Formula & Symmetry & System & Functional & Remark & Result & experiment \\
\hline
TiCrI6 & R3 & - & DFT-LDA & - & net magnetization 0.50 μB/atom & - \\
sodium thioarsenate (Na$_3$AsS$_4$) & I-43m & - & GGA-PBEsol & - & lowest ω$_{opt}$(Γ) (< 0 if imaginary) 78.49 cm⁻¹; average ε$_∞$ 4.820; n$_∞$ (orientational average) 2.195; extraordinary minus ordinary refractive index 0.000 & - \\
FeNbO$_8$Sr$_4$ & Cmmm & - & PBE+U & - & enthalpy of formation -2.99 eV atom⁻¹ & - \\
HfNb$_2$O$_8$Zr & P-4m2 & (001) in-plane biaxial strain of -2% & PET-MAD-S 1.6 (machine-learned potential) & - & average volume per atom 10.5 Å3/atom & - \\
vanadium disulfide (VS$_2$) & - & isolated sheet, uniaxially strained in-plane by +3%, normal to a shortest lattice vector & DFT-LDA & - & mean density of states in a window of roughly ±0.2 eV centred on E$_F$ 0.661 states/eV per atom; near-E$_F$ spin polarization -20.74 %; maximum spin magnetic moment on a single atom 0.729 μ_B & - \\
MoFe2B4 & Immm & -1% uniaxial strain along [010] & DFT-LDA & - & theoretical VBM–CBM gap 0.00 eV & - \\
BrINbO & - & isolated sheet & GGA-PBEsol & - & CBM depth below vacuum 4.48 eV & - \\
AlFeO$_3$ & R32 & - & GGA-PBEsol & - & directionally averaged hole effective mass (harmonic mean) 2.553 m₀; G$_{Hill}$ 103.8 GPa; E$_{Hill}$ 267.6 GPa; maximum spin magnetic moment on a single atom 3.381 μ_B; Poisson's ratio (Voigt–Reuss–Hill average) 0.289 & - \\
InO$_3$Sc & R3c & (10-10) in-plane biaxial strain of -0.5% & RPBE & - & elastic strain energy 0.439 meV/atom; average in-plane stress (tensile positive) -1.107 GPa & - \\
AlAs$_3$GaIn & P3m1 & ε_[11-20] = +1.5%, uniaxial & SevenNet-0 (machine-learned potential) & - & elastic strain energy 1.119 meV/atom; axial stress under uniaxial loading (tensile positive) 0.930 GPa & - \\
Ga3AlN4 & Pm & at 20 GPa & PBEsol+D3 & - & directionally averaged hole effective mass (harmonic mean) 0.550 m₀ & - \\
TiW & Cmmm & ε_[001] = +2.4%, uniaxial & GGA-PBE & - & unit-cell edge length a 3.146 Å; cell parameter along the b axis 4.517 Å; lattice parameter c 4.595 Å; density 11.78 g cm⁻³; mean nearest-neighbor separation 2.753 Å; smallest first-neighbour distance of titanium 2.753 Å & - \\
t-zirconia & - & (110) in-plane biaxial strain of -2.4% & rigid-ion Morse (force field) & doubtful & average volume per atom 10.6 Å3/atom & unstrained ZrO2 (P42/nmc): volume 11.13 Å³/atom (diffraction) \\
MgPbSe$_2$ & Cm & - & r²SCAN+rVV10 & - & ⟨d⟩ from the Mg site to its 3 NNs 2.608 Å & - \\
BiMnS3 & C2/m & - & optB88-vdW & - & enthalpy of formation -0.65 eV atom⁻¹ & - \\
Ge$_2$SSe & P4/mmm & - & optB88-vdW & - & lowest ω$_{opt}$(Γ) (< 0 if imaginary) -137.3 cm⁻¹ & - \\
Al$_2$BiLuO$_6$ & I-42m & at 4 GPa & GGA-PBEsol & - & electron effective mass 0.29 m₀ & - \\
Pb2GeS3 & P-3m1 & -1.2% biaxial strain in the (0001) plane & GGA-PBE & - & average volume per atom 24.2 Å3/atom & - \\
Fe$_4$Ni$_2$PdPt & Pmm2 & (100) in-plane biaxial strain of -4.5% & GGA-PBEsol & - & distance from Ni to its farthest first-shell neighbor 2.604 Å; ε$_{zz}$ (z normal to the (100) plane) 5.611 % & - \\
8H-silicon carbide & - & ε_[0001] = -3%, uniaxial & DFT-LDA & - & electron effective mass 0.38 m₀ & unstrained SiC (alpha, wurtzite, P63mc): electron mass 0.6 m_e (300 K) \\
CdMg$_2$O$_4$Zn & P4/mmm & (110) in-plane biaxial strain of +1% & GGA-PBEsol & - & ε$_{zz}$ (z normal to the (110) plane) -0.732 % & - \\
MoW & Cmmm & under biaxial strain of -3% in the (100) plane, other dimensions fixed & EAM (force field) & - & elastic strain energy 64.14 meV/atom; average in-plane stress (tensile positive) -22.89 GPa & - \\
Ga$_2$InP$_3$ & C222 & - & PET-OMat-S+D3(BJ) (machine-learned potential) & - & enthalpy of formation -0.31 eV atom⁻¹ & - \\
LiLaHfTiO6 & F-43m & - & DFT-LDA & doubtful & directionally averaged hole effective mass (harmonic mean) 1.413 m₀ & - \\
Li$_3$Pb & Fm-3m & - & r²SCAN & - & mean density of states in a window of roughly ±0.2 eV centred on E$_F$ 0.314 states/eV per atom; average v$_F$ 8.542 10⁵ m/s & - \\
BiCsMn & P4/nmm & - & LAK & - & average volume per atom 38.8 Å3/atom & - \\
Ba$_2$NbO$_6$Ti & P4/mmm & (001) in-plane biaxial strain of -2% & GGA-PBE & - & average volume per atom 13.2 Å3/atom & - \\
SrS & Fm-3m & on the lattice of SrSe & GGA-PBEsol & - & bulk modulus 32 GPa & unstrained SrS (Fm-3m): bulk modulus 58 GPa \\
SnS2 & Fd-3m & +1.5% biaxial strain in the (001) plane & GGA-PBE & doubtful & directionally averaged hole effective mass (harmonic mean) 1.018 m₀ & - \\
Fe$_2$InO$_4$ & R-3m & (0001) in-plane biaxial strain of -3% & GGA-PBEsol & - & unit-cell edge length a 3.267 Å; lattice parameter c 26.12 Å; density 5.995 g cm⁻³; mean nearest-neighbor separation 1.967 Å; smallest first-neighbour distance of iron 1.900 Å; distance from Fe to its farthest first-shell neighbor 2.289 Å & unstrained Fe2InO4 ((1,1)-type, R-3m): a = 3.33 Å \\
BiLi$_2$NbSe$_6$ & P4/m & at 2 GPa & r²SCAN & - & mean density of states in a window of roughly ±0.2 eV centred on E$_F$ 0.281 states/eV per atom & - \\
NiSi$_4$Ti & P2/c & at 2.5 GPa & GGA-PBEsol & - & average volume per atom 12.8 Å3/atom & - \\